- orthorhombic CoPtPdRu (No. 47): DFT-LDA net moment 0.61 μB per atom
- trigonal ordered ZnS₀.₅Se₀.₅ (No. 156), under biaxial strain of +0.75% in the (0001) plane: Stillinger-Weber (force field) energy relative to the unstrained cell 1.001 meV/atom, mean in-plane stress, positive in tension 1.008 GPa
- orthorhombic ordered Hf₀.₆Zr₀.₄N (No. 71), under biaxial strain of -1% in the (100) plane: r2SCAN meta-GGA lattice constant a 3.233 Å, lattice constant b 4.497 Å, lattice constant c 15.91 Å, density 11.31 g/cm³, mean distance to the nearest neighbour 2.243 Å, shortest distance from N to its first shell of neighbours 2.235 Å
- monoclinic In₈N₇P (No. 8): HSE06 hybrid DFT calculated band gap 0.00 eV
- Pb3HfTi2O9 (P4mm): DFT (PBE) elastic Debye temperature 269.8 K
- cubic ordered Mg₀.₇₅Zn₀.₂₅S (No. 221): PET-OMat-S (machine-learned potential) energy of formation -1.20 eV per atom
- MgHg2ZnS4 (Pmm2): DFT (PBE) (remark: doubtful: it includes the strain energy of another functional's geometry) energy of formation -0.63 eV per atom
- hexagonal cadmium(II) sulfide (CdS) (No. 186), lattice fixed to that of CdSe: DFT (PBE) (remark: without LO-TO splitting) top optical phonon 232 cm⁻¹ [measured: CdS (F-43m): highest zone-centre phonon = 246 cm⁻¹ (film, 4.1 nm, 100 K, in situ resonant Raman)]
- defect chalcopyrite mercury gallium selenide, uniaxial [001] strain of -0.75%: HSE06@PBE calculated smallest direct gap 1.803 eV [measured: unstrained HgGa2Se4 (thiogallate, I-4): smallest direct gap = 1.95 eV (300 K, optical)]
- orthorhombic ordered W₀.₂₅Mo₀.₇₅ (No. 65), -4.5% strain along the [010] axis, no transverse cell relaxation: EAM (force field) energy relative to the unstrained cell 48.60 meV/atom, uniaxial stress, positive in tension -22.83 GPa
- monoclinic ordered MoS₁.₂₅Se₀.₇₅ (No. 6): HSE06@PBE calculated band gap 1.20 eV
- CuCd2GaSe4 (I-42m): DFT (PBE) (remark: doubtful: the gap is so narrow that the bands may be crossed or inverted) calculated smallest direct gap 0.051 eV